DFT results

At the PBEsol level, Ag substituting for Sn in SnGeO4 [P-421m] (1 in 4) (remark: doubtful) shows a total magnetization of the cell of 0.500 μ_B and a maximum spin magnetic moment on a single atom of 0.168 μ_B.

According to HSE06@PBE, the (001) facet of ordered Hf0.5Zr0.5O2 [P2_1] (5.3 Å film) has an ionization potential of 5.09 eV.

According to PBE, a 2D slab of Ba4Zr3SnP4Cl4 (remark: doubtful: it includes the strain energy of another functional's geometry) has an E_form of -1.07 eV per atom.

According to PBE0@PBE, a 2D slab of Hf2ZrSe6 [C2/m] (2 layers) has a calculated direct band gap of 2.051 eV.

According to PBEsol, ScAlIn2O6 [R3] has an effective mass of electrons of 0.30 m0.

At the PBEsol level, the (100) facet of LaSbTe [P4/nmm] (6.5 Å film) (remark: doubtful) shows an electronic density of states near the Fermi level (within about 0.2 eV) of 0.771 states/eV per atom.

At the PBE level, the point defect Fe_Ni in NiCu2Al3 [P2/m] (1 in 4) shows an electronic density of states near the Fermi level (within about 0.4 eV) of 0.287 states/eV per atom.

According to HSE06@PBE, the (110) facet of Cs2Au2Br3Cl3 [Fmm2] (4.0 Å film) (remark: doubtful: the k-mesh, or the interpolation on it, may be too coarse) has an ionization potential of 6.91 eV.

According to PBEsol, the (001) facet of rock-salt InN (11.6 Å film) has an average nearest-neighbor distance of 2.309 Å, a film thickness (nucleus to nucleus) of 9.274 Å and a minimum nearest-neighbour distance of 2.302 Å.

At the PBEsol level, TaMo [Pm-3m] shows an electronic density of states near the Fermi level (within about 0.4 eV) of 0.673 states/eV per atom, a polarization-averaged intraband plasma energy of 8.187 eV, a product of resistivity and electron mean free path, averaged over directions of 6.645 10⁻¹⁶ Ω m² and a mixing energy relative to Mo and Ta in the Im-3m structure of -191.1 meV/atom.

At the PBEsol+D3(BJ) level, the point defect Bi_Sn (next to 3 Se and 3 Te) in Sn2S2SeTe [P3m1] (under -0.75% of biaxial strain in the (0001) plane (on the ordered crystal's own axes), 12.5% Bi) shows an electronic density of states near the Fermi level (within about 0.4 eV) of 0.305 states/eV per atom.

At the LDA level, a 2D slab of rhombohedral GeSe (3 layers) shows a calculated Eg of 0.00 eV. In experiments on GeSe (Pnma), the band gap is 1.26 eV (nanostructure, 4 layers, diffuse reflectance).

According to PBE+D3(BJ), a sheet of CdSnS3 [R3m] (1 layer) has an electronic density of states near the Fermi level (within about 0.2 eV) of 0.337 states/eV per atom.

At the PBEsol level, MgGeP2 [I-42d] shows an E_form of -0.30 eV per atom.

According to r²SCAN, CdZnSiO4 [Imma] has an effective mass of electrons of 0.30 m0.

At the PBE0@PBE level, ordered Sn0.5Si0.5O2 [Pnc2] shows a calculated Eg of 5.03 eV.

According to PBE, VTiSi4 [C2/m] (remark: doubtful: it includes the strain energy of another functional's geometry) has an E_form of -0.41 eV per atom.

At the LDA (VWN) level, BiSbS3 [P2_1/m] (remark: doubtful) shows a directional harmonic mean hole mass ⟨1/mh*⟩⁻¹ of 0.368 m0.

At the WC level, the (100) facet of Au5Ag [C2/m] (7.2 Å film) shows an electronic density of states near the Fermi level (within about 0.2 eV) of 0.365 states/eV per atom.

According to PBEsol, the (111) surface of cubic BaCl2 [Fm-3m] (12.5 Å film) has an ionization potential of 7.12 eV.

According to r²SCAN, the (11-20) facet of ferroelectric LiTaO3 (5.2 Å film) has an electron affinity (EA) of 2.15 eV.

According to PBEsol, the (100) facet of SrLaGaO4 [I4mm] (5.8 Å film) has a specific surface energy of 1.23 J/m².

According to PBEsol, the (110) facet of tetragonal WSi2 [I4/mmm] (9.0 Å film) (remark: doubtful: it includes the strain energy of another functional's geometry) has a specific surface energy of 2.52 J/m².

According to AM05, Nb3Sb [Pm-3n] has an electronic density of states near the Fermi level (within about 0.4 eV) of 0.725 states/eV per atom.